Computed values

BaCuSF (space group P4/nmm), (100) surface, 12.1 Å film by SevenNet-0 (machine-learned potential) -> surface energy 0.28 J/m²
tetragonal RuZn4 (space group I4/m, No. 87), (110) facet, 17.7 Å film by BLYP -> work function 3.32 eV
monoclinic LaSe2 (space group P2_1/c, No. 14), substitutional sulfur on the selenium site (SSe) (next to 1 Se), 1 in 16 by TM -> computed widest gap near the Fermi level 0.387 eV, computed gap between filled and empty levels 0.387 eV; vs measured: LaSe2 (P21/c): band gap 1.06 eV (film, optical transmission)
orthorhombic TaNb2VN4 (space group Pmm2, No. 25) by r²SCAN -> lattice constant a 2.911 Å, lattice constant b 5.655 Å, lattice constant c 5.017 Å
rhombohedral K2B2ZrO6 (space group R-3m, No. 166) by r²SCAN -> lattice constant a 5.297 Å, lattice constant c 17.45 Å; vs measured: a = 5.283, c = 17.518 Å (diffraction)
monoclinic Mg7Zn2Al2 (space group C2/m, No. 12) by r2SCAN+rVV10 (remark: doubtful: it includes the strain energy of another functional's geometry) -> formation energy 0.00 eV per atom
orthorhombic LuBiO3 (space group Pnma, No. 62), (100) facet, 9.1 Å film by HSE06 -> mean distance to the nearest neighbour 2.145 Å, distance between the film's outermost nuclei 7.922 Å, shortest distance between two atoms 2.106 Å
cubic AuBiTe (space group P2_13, No. 198) by HSE12s -> computed band gap 0.00 eV
ScAgP2Se6, substitutional sulfur on the selenium site (SSe) in a sheet, 1 in 18 by HSE06 -> ionization energy 6.36 eV
tetragonal CsCuBr3 (space group I4/mmm, No. 139), (100) facet, 7.3 Å film by PET-OMat-S (machine-learned potential) -> surface energy 0.06 J/m²
FePt2 (space group I41/amd), (001) surface, 11.5 Å film by PET-OMat-S (machine-learned potential) -> surface energy 2.26 J/m²
monoclinic Ge8SSe5Te2 (space group Pm, No. 6), substitutional phosphorus on the tellurium site (PTe) (site 2 of 2), 1 in 4 by BEEF-vdW -> computed widest gap near the Fermi level 0.923 eV, computed gap between filled and empty levels 0.000 eV
hexagonal Fe6AlGe (space group P-6m2, No. 187), neutral iron vacancy (VFe) (site 1 of 2), 24-atom cell, from the pure elements by PBEsol -> formation energy 1.48 eV
monoclinic Mg2Cd3STe4 (space group Cm, No. 8), (010) facet, 4.5 Å film by HISS+SOC -> computed band gap 3.37 eV
trigonal Sc2Pd3Al (space group P-3m1, No. 164), (10-10) facet, 11.7 Å film by r²SCAN -> work function 3.82 eV
TaNi4P2 (space group P42/mnm), (001) surface, 5.2 Å film by GAM -> work function 4.56 eV
monoclinic Sc2MnCo2Al (space group C2/m, No. 12) by AM05 -> magnetic moment 0.44 μB per atom
MnCu4S5 (space group I-4), (100) surface, 12.1 Å film by r²SCAN -> computed band gap 0.00 eV
trigonal Hf2TiV2S10 (space group P-3m1, No. 164), substitutional bismuth on the vanadium site (Bi_V), 1 in 6 by SevenNet-l3i5 (machine-learned potential) (remark: doubtful: it includes the strain energy of another functional's geometry) -> substitution energy 1.95 eV
orthorhombic Fr3RbCuAg3 (space group Fmmm, No. 69) by r²SCAN -> volume 42.9 Å³ per atom
rhombohedral Hf3N (space group R-3c, No. 167), (10-10) facet, 8.0 Å film by PBEsol -> surface energy 2.40 J/m²
orthorhombic MgZr3 (space group Fmmm, No. 69) by SevenNet-0 (machine-learned potential) -> bulk modulus 93 GPa
MgAl2GeO6 (space group C2/c) by PBEsol (remark: doubtful) -> hole mass (harmonic mean over directions) 1.502 m_e
Cu2BrCl3 (space group Pm) by optB88-vdW -> magnetic moment 0.00 μB per atom